SCAN run on gallium antimonide finished: isotropic shear modulus = 34.1 GPa, isotropic Young's modulus = 84.7 GPa, isotropic Poisson's ratio = 0.243, elastic constant C11 = 86.7 GPa, elastic constant C12 = 39.0 GPa, elastic constant C13 = 39.0 GPa; vs observed: shear modulus 34.2 GPa (isotropic average of measured elastic constants), Young's modulus 76 GPa (cubic, 298 K), Poisson's ratio 0.3 (sphalerite), C11 88.5 GPa (ZnS type, single crystal, adiabatic), C12 40.2 GPa
rev-vdW-DF2 run on tetragonal terbium tetraboride (P4/mbm) finished: isotropic shear modulus = 148 GPa, isotropic Young's modulus = 351 GPa, isotropic Poisson's ratio = 0.183, elastic constant C11 = 451 GPa, elastic constant C12 = 81.4 GPa, elastic constant C13 = 39.2 GPa
BLYP run on cubic beryllium carbide (Fm-3m) finished: isotropic shear modulus = 219 GPa, isotropic Young's modulus = 480 GPa, isotropic Poisson's ratio = 0.0927, elastic constant C11 = 568 GPa, elastic constant C12 = 10.2 GPa, elastic constant C13 = 10.2 GPa; vs observed: Young's modulus 310 GPa (fibre or wire, along its axis), Poisson's ratio 0.1
optB86b-vdW run on rhombohedral praseodymium aluminate finished: isotropic shear modulus = 118 GPa, isotropic Young's modulus = 294 GPa, isotropic Poisson's ratio = 0.250, elastic constant C11 = 354 GPa, elastic constant C12 = 134 GPa, elastic constant C13 = 96.1 GPa
BLYP run on inverse spinel magnesium indium sulfide (Imma) finished: isotropic shear modulus = 25.2 GPa, isotropic Young's modulus = 65.8 GPa, isotropic Poisson's ratio = 0.306
rev-vdW-DF2 run on cubic europium hexaboride (Pm-3m) finished: isotropic shear modulus = 107 GPa, isotropic Young's modulus = 263 GPa, isotropic Poisson's ratio = 0.222, elastic constant C11 = 445 GPa, elastic constant C12 = 14.1 GPa, elastic constant C13 = 14.1 GPa; vs observed: C11 415 GPa (single crystal, 200 K, ultrasonic), C12 42 GPa (single crystal, 200 K, ultrasonic)
MS2 run on YAB (YAl3(BO3)4) (R32) finished: isotropic shear modulus = 89.2 GPa, isotropic Young's modulus = 233 GPa, isotropic Poisson's ratio = 0.308, elastic constant C11 = 413 GPa, elastic constant C12 = 210 GPa, elastic constant C13 = 98.2 GPa; vs observed: C11 404.7 GPa (295 K, ultrasonic pulse-echo), C12 211.4 GPa (295 K, ultrasonic pulse-echo), C13 97.5 GPa (295 K, ultrasonic pulse-echo)
r2SCANh run on orthorhombic PbFeO(BO3) (Pnma) finished: isotropic shear modulus = 38.8 GPa, isotropic Young's modulus = 99.1 GPa, isotropic Poisson's ratio = 0.278, elastic constant C11 = 66.6 GPa, elastic constant C12 = 43.1 GPa, elastic constant C13 = 70.4 GPa
LAK run on Mn2Al3Si3O11(OH)3 (P21/m) finished: isotropic shear modulus = 84.0 GPa, isotropic Young's modulus = 211 GPa, isotropic Poisson's ratio = 0.257, elastic constant C11 = 234 GPa, elastic constant C12 = 92.2 GPa, elastic constant C13 = 89.4 GPa
RPBE run on chalcopyrite copper gallium selenide (I-42d) finished: isotropic shear modulus = 27.4 GPa, isotropic Young's modulus = 70.0 GPa, isotropic Poisson's ratio = 0.278, elastic constant C11 = 75.8 GPa, elastic constant C12 = 40.7 GPa, elastic constant C13 = 41.0 GPa
r2SCAN run on RbTi2(PO4)3 (R-3c) finished: isotropic shear modulus = 62.7 GPa, isotropic Young's modulus = 161 GPa, isotropic Poisson's ratio = 0.288, elastic constant C12 = 71.2 GPa, elastic constant C66 = 53.6 GPa
rev-vdW-DF2 run on cubic gadolinium hexaboride (Pm-3m) finished: isotropic shear modulus = 97.5 GPa, isotropic Young's modulus = 246 GPa, isotropic Poisson's ratio = 0.260, elastic constant C11 = 466 GPa, elastic constant C12 = 22.8 GPa, elastic constant C13 = 22.8 GPa; vs observed: Young's modulus 209 GPa (polycrystal, 96.7% dense), C11 467 GPa (single crystal, 200 K, ultrasonic), C12 51 GPa (single crystal, 200 K, ultrasonic)